Calculated properties

Calculations on La2TaNbO8 (C2) (-1.5% biaxial strain in the (100) plane) with PBEsol yield a length of lattice vector a of 7.170 Å, a unit-cell parameter b of 11.21 Å, a c lattice constant of 5.051 Å, a density of 7.092 g/cm³, an average nearest-neighbour interatomic distance of 1.977 Å and a shortest bond length from O to its first coordination sphere of 1.853 Å.

Calculations on orthorhombic Ti3SiO (Cmcm) with HISS yield a calculated band-gap energy of 0.0 eV.

Calculations on C11H20N2Se3 (P1) with r2SCAN+D3(BJ) (remark: doubtful) yield a conduction-band effective mass of 3.86 m_e.

With PET-OMat-S (machine-learned potential), we obtain for tetragonal ordered Sn0.25Ge0.75 (I-42d) a formation energy of 0.0 eV atom⁻¹.

Calculations on tetragonal WAgLiO4 (I-4) with PBEsol (remark: without LO-TO splitting) yield a top zone-centre optical mode of 901 1/cm.

With r2SCAN, we obtain for cubic PbTe2 (Pa-3) a B0 of 33 GPa.

With r2SCAN, we obtain for rhombohedral ytterbium orthoborate (R-3c) (remark: 4f levels left out) a median optical transition energy of 11.89 eV.

Calculations on monoclinic Al2Hf6PN (C2/m) with r2SCAN+SOC yield an average DOS within approximately ±0.2 eV of the Fermi level of 0.479 states/eV per atom.

Calculations on Co4Cu5Ni (P2/m) (+0.8% uniaxial strain along [100]) with EV93 yield a calculated band-gap energy of 0.0 eV.

Calculations on tetragonal In2Sc6ON (P4/mmm) with SevenNet-0 (machine-learned potential) yield an average volume per atom of 18 Å³/atom.

Calculations on rhombohedral FeRuO3 (R3c) with r2SCAN yield a magnetization M of 0.8 Bohr magnetons per atom.

Calculations on ilmenite lithium metaniobate with PBEsol yield an average volume per atom of 11 Å³/atom. As measured, it has a volume of 11.26 Å³/atom (diffraction).

With rev-vdW-DF2, we obtain for TaS2 (Fmm2) an average DOS within approximately ±0.2 eV of the Fermi level of 0.770 states/eV per atom and an average band velocity magnitude at EF of 2.652 10⁵ m/s.

Calculations on HfCr4Al3 (P4/mmm) with PBEsol yield a lowest q = 0 optical phonon frequency ν_opt (minus sign if imaginary) of 97.73 1/cm.

With SevenNet-l3i5 (machine-learned potential), we obtain for trigonal ordered In0.5Sc0.5N (P3m1) a G_Hill of 48.96 GPa, an E_VRH of 130.8 GPa, a max. Γ phonon freq. (computed cell) of 542.6 1/cm, a ΔE relative to the P-3m1 ordered structure (50% unlike pairs) of 2.366 meV per atom, a Poisson's ratio (Voigt–Reuss–Hill average) of 0.336 and a longitudinal wave speed cL in a polycrystal of 6.049 km/s.

With HSE06+BSE, we obtain for anatase (titanium(IV) oxide) (uniaxial strain ∥ [100]: -0.5%) a median optical transition energy of 5.894 eV.

Calculations on tetragonal CuRh2ScB (P4/mmm) with mBEEF yield an average DOS within approximately ±0.2 eV of the Fermi level of 0.291 states/eV per atom.

With DD-PBE0, we obtain for triclinic C14H14N4O4 (P-1) a calculated band-gap energy of 4.9 eV.

With HSE06, we obtain for hexagonal GaNi2Eu (P63/mmc) (remark: without LO-TO splitting) a top zone-centre optical mode of 253 1/cm.

With HISS, we obtain for fergusonite dysprosium orthoniobate a magnetization M of 0.8 Bohr magnetons per atom.

Calculations on Al2Ga3N3As2 (C2) (+3% biaxial strain in the (001) plane) with SevenNet-0 (machine-learned potential) yield a total energy per atom referenced to zero strain of 8.633 meV per atom and a ⟨σ∥⟩ (tension positive) of 2.981 GPa.

With PBEsol, we obtain for tetragonal InRh6Ir (P4/mmm) a reflectance at 589 nm of 77.13 %, a refractive index at 589 nm of 2.401, a refractive index at 193 nm of 0.985 and a k at 193 nm of 1.887.

Calculations on monoclinic TlSeS (P21/c) (at 1.5 GPa) with MACE-MPA-0+D3(BJ) (machine-learned potential) yield an average volume per atom of 27 Å³/atom.

With PBEsol+DMFT, we obtain for tetragonal PtCo4Ge4 (I4/mmm) a highest long-lived on-site d-electron moment in the paramagnetic (PM) phase of 0.399 Bohr magnetons, a largest instantaneous d-shell magnetic moment of 1.489 Bohr magnetons and a quasiparticle mass renormalization of 1.723.

Calculations on tetragonal ScCs2I5 (P4/mmm) (uniaxial strain ∥ [001]: -0.75%) with MS-PBEl yield a calculated band-gap energy of 2.5 eV.

Calculations on orthorhombic PtTa2Si2 (Immm) with r2SCAN yield an average volume per atom of 15 Å³/atom.

With LDA, we obtain for CdSb2 (I4122) a lowest q = 0 optical phonon frequency ν_opt (minus sign if imaginary) of 31.19 1/cm.

Calculations on β-Al2TiO5 (Cmcm) with r2SCAN yield a hole effective mass (harmonic mean over directions) of 1.054 m_e, a G_Hill of 104.8 GPa, an E_VRH of 268.1 GPa, a Poisson's ratio (Voigt–Reuss–Hill average) of 0.280 and a longitudinal wave speed cL in a polycrystal of 9.595 km/s. In experiments on it, the Young's modulus is 17 GPa (ceramic) and the Poisson's ratio is 0.2.

With LDA, we obtain for tetragonal CoIrSi (P4/nmm) an average volume per atom of 12 Å³/atom.

Calculations on monoclinic S2I (C2/m) with evGW0@r2SCAN yield a calculated band-gap energy of 1.6 eV.

Calculations on monoclinic Hg3CuMg2O6 (C2/m) with PBEsol+U yield a largest atomic spin magnetic moment of 0.786 Bohr magnetons.

With BEEF-vdW, we obtain for orthorhombic silicon(IV) oxide (P212121) (+2% (010) biaxial strain, out-of-plane dimension fixed) a conduction-band effective mass of 0.56 m_e. Measurements on SiO2 (amorphous) find an electron mass of 0.5 m_e (film, tunnelling effective mass, thermally grown thin oxide, Fowler-Nordheim tunnelling).